Compound & Symmetry & System & Method & Remark & Result & experiment \\
\hline
BaSrMn$_{2}$O$_{6}$ & P$\bar{6}$m2 & - & rSCAN & not the ground state & largest local spin magnetic moment μ$_{spin}$ 2.785 μB & - \\
CoNiF4 & Cmmm & +3.6% shear strain between [001] and [010] & DFT-PBE & - & largest local spin magnetic moment μ$_{spin}$ 2.622 μB; energy relative to the unstrained structure -29.13 meV per atom; stress in shear 1.282 GPa & - \\
VPtPd12Al12 & R-3 & - & DFT-PBE & - & largest local spin magnetic moment μ$_{spin}$ 1.850 μB & - \\
CsCuBr$_{3}$ (cesium copper tribromide) & P6$_{3}$/mmc & - & DFT-PBE & - & largest local spin magnetic moment μ$_{spin}$ 0.454 μB & - \\
lacunar spinel V$_{4}$GaS$_{8}$ & F$\bar{4}$3m & uniaxial [001] strain of +1.2% & DFT-PBE & - & largest local spin magnetic moment μ$_{spin}$ 1.210 μB; energy relative to the unstrained structure 0.739 meV per atom; axial stress under uniaxial loading (tensile positive) 1.158 GPa & V4GaS8 (R3m): ordered moment 0.3 μB (for V, the larger of two sites' moments, at 1.5 K, by neutron diffraction, on a powder) \\
Mn$_{2}$SnS$_{4}$ & Cmmm & biaxial ε$_{∥}$ = +1.2%, (001) plane & DFT-r2SCAN & - & largest local spin magnetic moment μ$_{spin}$ 4.313 μB & - \\
BaMn$_{2}$F$_{7}$ & C2/c & - & PBE+U & - & largest local spin magnetic moment μ$_{spin}$ 4.320 μB & - \\
KLiMn$_{3}$O$_{6}$ & C2 & at a pressure of 12 GPa & HSEsol & - & largest local spin magnetic moment μ$_{spin}$ 3.653 μB & - \\
VZrSe$_{4}$ & - & sheet & DFT-HSE06 & - & largest local spin magnetic moment μ$_{spin}$ 1.677 μB & - \\
Li$_{4}$RuCo$_{3}$O$_{8}$ & R$\bar{3}$m & - & PBE+U & - & largest local spin magnetic moment μ$_{spin}$ 2.630 μB & - \\
TmAu & Pm$\bar{3}$m & - & DFT-r2SCAN & - & largest local spin magnetic moment μ$_{spin}$ 1.490 μB & - \\
Na$_{2}$FeO$_{3}$ & Cmc2$_{1}$ & +1% equibiaxial strain in (001), other strain components zero & PBE0 & - & largest local spin magnetic moment μ$_{spin}$ 3.293 μB & - \\